With DFT (PBEsol), we obtain for TaC (tantalum carbide) (P6₃mc) a density of 11.64 g/cm³, a mean distance to the nearest neighbour of 2.072 Å, a lattice constant a of 3.407 Å, a lattice constant c of 16.43 Å and a mean distance from the Ta site to its 4 nearest neighbours of 2.076 Å. Experimentally, TaC (Fm-3m) has a density of 14.48 g/cm³ (theoretical (fully dense)).
With DFT (PBE), we obtain for ordered BiIn₀.₅Ga₀.₅O₃ (P6̄m2) a density of 7.796 g/cm³, a mean distance to the nearest neighbour of 2.118 Å, a lattice constant a of 3.716 Å, a lattice constant c of 12.44 Å and a mean distance from the Bi site to its 6 nearest neighbours of 2.409 Å.
With PBE+D3(BJ), we obtain for AlB5N3Sb3 (C2) a density of 3.689 g/cm³, a mean distance to the nearest neighbour of 1.695 Å, a lattice constant a of 8.820 Å, a lattice constant b of 5.060 Å, a lattice constant c of 9.976 Å and a β of the conventional cell of 99.06 °.
With DFT (PBEsol), we obtain for γ-germanium nitride (Fd3̄m) a density of 6.521 g/cm³, a mean distance to the nearest neighbour of 1.925 Å, a lattice constant a of 8.233 Å and a mean distance from the Ge site to its first shell of neighbours of 1.970 Å. Experiment gives it a density of 6.57 g/cm³ (γ, spinel) and a = 8.213 Å (powder, X-ray diffraction).
With DFT (PBE), we obtain for PdNiSn₂ (Pmc2₁) a density of 8.976 g/cm³, a mean distance to the nearest neighbour of 2.611 Å, a lattice constant a of 3.904 Å, a lattice constant b of 6.367 Å, a lattice constant c of 5.992 Å and a mean distance from the Sn site to its 8 nearest neighbours of 2.841 Å.
Calculations on ordered MoS₁.₅Se₀.₅ (Pmc2₁) with PBE+D3(BJ) yield a density of 5.683 g/cm³, a mean distance to the nearest neighbour of 2.419 Å, a lattice constant a of 3.179 Å, a lattice constant b of 5.501 Å and a lattice constant c of 12.26 Å.
Calculations on B20 CoSi (P213) (-1% uniaxial strain along [001]) with DFT (PBEsol) yield a density of 6.820 g/cm³, a mean distance to the nearest neighbour of 2.302 Å, a shortest distance from Si to its first shell of neighbours of 2.302 Å, a longest distance from Si to its first shell of neighbours of 2.729 Å and a mean transverse strain of 0.288 %. Experimentally, unstrained CoSi (cubic, P213) has a density of 6.6 g/cm³.
Calculations on MoNiSi (F4̄3m) with DFT (PBEsol) yield a density of 7.123 g/cm³, a mean distance to the nearest neighbour of 2.401 Å, a lattice constant a of 5.544 Å and a mean distance from the Ni site to its 8 nearest neighbours of 2.401 Å.